Simulation summary

Task: estimate the r2SCAN result for YCoGe [P63/mmc] (remark: doubtful: it relaxed to a cell whose proportions differ from the given one's by over 8%).
Answer: volume 18.2 Å³/atom

Q: What does r2SCAN give for LaRuVSi$_{2}$ [No. 119]?
A: The volume is 18.1 Å³/atom.

Q: What does EAM (force field) give for ZrCoNi$_{6}$ [No. 123]?
A: The volume is 11.8 Å³/atom.

Task: estimate the r2SCAN+D3(BJ) result for C$_{7}$H$_{5}$Br$_{2}$NO$_{2}$ [No. 2].
Answer: volume 12.0 Å³/atom
When it is measured, the volume is 12.35 Å³/atom (293 K, diffraction).

Q: What does HISS give for BaOsF$_{6}$ [No. 148]?
A: The volume is 14.8 Å³/atom.

Task: estimate the r2SCAN result for WMo3VC5 [Amm2] (+1% uniaxial strain along [001]).
Answer: volume 10.2 Å³/atom

Task: estimate the LDA result for B$_{4}$NP$_{2}$As [No. 25] (at 3 GPa).
Answer: volume 13.0 Å³/atom

Task: estimate the HSE06 result for Cu$_{2}$BiScSe$_{4}$ [No. 121].
Answer: volume 26.3 Å³/atom

Task: estimate the MACE-MPA-0 (machine-learned potential) result for KCd$_{4}$Bi$_{3}$ [No. 123].
Answer: volume 32.9 Å³/atom

Q: What does PBEsol give for Rh$_{4}$Fe [No. 166]?
A: The volume is 13.1 Å³/atom.

Q: What does r2SCAN+D3(BJ)-ATM give for ZrTi$_{5}$C$_{4}$ [No. 156]?
A: The volume is 12.7 Å³/atom.

Q: What does PET-OMat-S (machine-learned potential) give for Ca2GeTe4 [P21/m]?
A: The volume is 33.2 Å³/atom.

Task: estimate the HSE06 result for MgScAlHfO$_{6}$ [No. 146].
Answer: volume 10.7 Å³/atom

Task: estimate the r2SCAN result for K$_{2}$GeI$_{6}$ [No. 87].
Answer: volume 39.7 Å³/atom

Q: What does MACE-MPA-0 (machine-learned potential) give for Pd2BiTe [P-6m2]?
A: The volume is 22.7 Å³/atom.

Task: estimate the PET-OMat-S (machine-learned potential) result for Y$_{2}$Cr$_{2}$B$_{3}$ [No. 12].
Answer: volume 15.3 Å³/atom

Q: What does r2SCAN give for Ga$_{5}$Al$_{2}$Sb$_{7}$ [No. 119] (+1.2% uniaxial strain along [001])?
A: The volume is 29.2 Å³/atom.

Task: estimate the SevenNet-l3i5 (machine-learned potential) result for Ce$_{2}$Co$_{2}$SnGeH$_{2}$ [No. 99].
Answer: volume 15.9 Å³/atom

Q: What does MACE-MPA-0 (machine-learned potential) give for Cd$_{7}$BeS$_{6}$Se$_{2}$ [No. 156] (+2% biaxial strain in the (11-20) plane)?
A: The volume is 26.1 Å³/atom.

Task: estimate the BEEF-vdW result for PtCuZn$_{4}$ [No. 12].
Answer: volume 14.5 Å³/atom

Q: What does HSE06 give for MoPt2-type VPt$_{2}$?
A: The volume is 14.2 Å³/atom.
Measurements on it find a volume of 14.39 Å³/atom (diffraction).

Task: estimate the PET-MAD-S 1.6 (machine-learned potential) result for SrSnSe$_{3}$ [No. 221].
Answer: volume 29.2 Å³/atom

Task: estimate the vdW-DF2 result for Nb$_{8}$Au [No. 139].
Answer: volume 19.3 Å³/atom

Q: What does vdW-DF3-opt2 give for SnAg₂BeS₄ [I4̄2m, tetragonal]?
A: The volume is 20.9 Å³/atom.